Simulation summary

Q: What does PBEsol give for Sr4Al6O12Te (I-43m)?
A: The volume per atom is 18 Å3/atom.

Task: estimate the HSE06 result for La₄GeAsTe₂ (P2/m, no. 10) (-1% biaxial strain in the (010) plane).
Answer: volume per atom 32 Å3/atom

Task: estimate the PBEsol result for NbCo₄Ag₅ (P4/mmm, no. 123).
Answer: volume per atom 14 Å3/atom

Q: What does r2SCAN give for HfNb₃CN₂ (Imm2, no. 44)?
A: The volume per atom is 12 Å3/atom.

Task: estimate the LDA result for tetragonal TiIr (+1.6% uniaxial strain along [110]).
Answer: volume per atom 14 Å3/atom
Experimentally, unstrained TiIr (P4/mmm) has a volume of 14.74 Å³/atom (diffraction).

Q: What does HSE06+D3 give for C₈H₄N₂ (P2₁/c, no. 14) (at 4.5 GPa)?
A: The volume per atom is 9 Å3/atom.
Experiment gives C8H4N2 (P21/c) at ambient pressure a volume of 11.77 Å³/atom (293 K, diffraction).

Q: What does LDA give for manganese diboride (MnB₂) (P6/mmm, no. 191) (+1.2% uniaxial strain along [0001])?
A: The volume per atom is 7 Å3/atom.
As measured, unstrained MnB2 (P6/mmm) has a volume of 7.92 Å³/atom (diffraction).

Task: estimate the r2SCAN result for Ag₄Cd₂SnGeS₈ (Pm, no. 6).
Answer: volume per atom 24 Å3/atom

Task: estimate the r2SCAN result for NbZrN₂ (C2/m, no. 12).
Answer: volume per atom 11 Å3/atom

Q: What does TM give for ordered Cd₀.₂₅Hg₀.₇₅S (P-43m, no. 215) (+1.5% biaxial strain in the (110) plane)?
A: The volume per atom is 26 Å3/atom.

Task: estimate the GFN1-xTB (tight binding) result for Ti₃MoN₄ (R-3m, no. 166).
Answer: volume per atom 10 Å3/atom

Q: What does LDA give for Cd4Sb2S (I4/mmm)?
A: The volume per atom is 26 Å3/atom.

Q: What does LDA give for V₇Si (I4/mmm, no. 139)?
A: The volume per atom is 12 Å3/atom.

Task: estimate the HSE06 result for Cu2HgSiSeS2Te (Cm) (+2% uniaxial strain along [001]).
Answer: volume per atom 23 Å3/atom

Task: estimate the EAM (force field) result for MoCo₅Pt₆ (Immm, no. 71) (at 6 GPa).
Answer: volume per atom 13 Å3/atom

Task: estimate the r2SCAN result for HgMg₃S₃Te (R3m, no. 160).
Answer: volume per atom 26 Å3/atom